Computed values

lacunar spinel GaNb4Se8 / HSE06 / computed energy band gap 0.36 eV [experimental value: band gap = 0.12 eV (cubic lacunar spinel (high-temperature phase), single crystal, four-probe dc resistivity)]
Hf3NiIr2ZnGa2 [Amm2, orthorhombic] / r2SCAN / atomic volume 16.2 A^3/atom